DFT results

Ge$_2$SeTe in Cm, monoclinic by PBEsol → volume 23.9 Å³ per atom
VTiTa$_2$O$_8$ in Cm, monoclinic by HSE06 → highest spin magnetic moment among all atomic sites 1.548 Bohr magnetons
Al$_3$GaPSb$_2$As in Pm, monoclinic by PET-OMAD-S (machine-learned potential) → K$_0$ 61 GPa
Zn$_9$Hg$_9$P$_2$S$_{16}$ in Cm, monoclinic, far pair by PBEsol (remark: doubtful: the reference from which the result counts may be unsound) → E$_{int}$ of the pair (< 0 for attraction) 0.093 eV
Sb$_2$Se$_2$Te in R3m, rhombohedral, free-standing 2D crystal, 1 layer by HSE06@PBE → calculated E$_{gap}$ 1.10 eV
PbBa(100) slab in Cmcm, orthorhombic, 5.3 Å film by PBE → calculated E$_{gap}$ 0.00 eV
RhIr$_3$(010) slab in C2/m, monoclinic, 8.1 Å film by r2SCAN → vacuum work function 4.82 eV
B20 manganese monogermanide(001) slab, 7.1 Å film by r2SCAN → DOS near E$_F$ (about ±0.2 eV) 0.590 states/eV per atom, spin polarization around the Fermi energy -34.21 %, highest spin magnetic moment among all atomic sites 3.577 Bohr magnetons
Ni$_2$Pd$_3$PtSi$_3$(010) slab in Amm2, orthorhombic, 5.3 Å film by PBEsol → DOS near E$_F$ (about ±0.2 eV) 0.368 states/eV per atom
rock-salt CsCl in Fm-3m, (110) surface, 12.5 Å film by WC → ionisation energy 5.21 eV; vs lab value: CsCl (Pm-3m): ionisation energy = 7.71 eV (photoelectric threshold)
HZO in P2$_1$/m, monoclinic, neutral missing O atom (v$_\text{O}$) (site 1 of 4), 24-atom cell by PBEsol → maximum displacement of a host atom from its unrelaxed position 0.117 Å
Li$_4$Cl$_3$Br in R$\bar{3}$m, rhombohedral by MACE-MPA-0 (machine-learned potential) → volume 18.2 Å³ per atom
HfGeSi$_4$N$_8$ in Pm, monoclinic by PW91 (remark: doubtful: it includes the strain energy of another functional's geometry) → E$_f$ -0.84 eV atom⁻¹
tungsten tetraboride in Immm, orthorhombic, neutral missing W atom (v$_\text{W}$), under +1.5% of biaxial strain in the (001) plane, 40-atom cell by r2SCAN+SOC → DOS near E$_F$ (about ±0.4 eV) 0.179 states/eV per atom
ordered InGa0.5Al0.5Se1.5S1.5 in P1 by PBE → S–neighbour distance averaged over the 4 closest atoms 2.611 Å
MoSSe in P-3m1, sheet, 3 layers by LDA → calculated E$_{gap}$ 0.65 eV; vs lab value: MoSSe (P3m1): optical gap = 1.78 eV (film, 1 layer, 0 K, photoluminescence of the neutral exciton)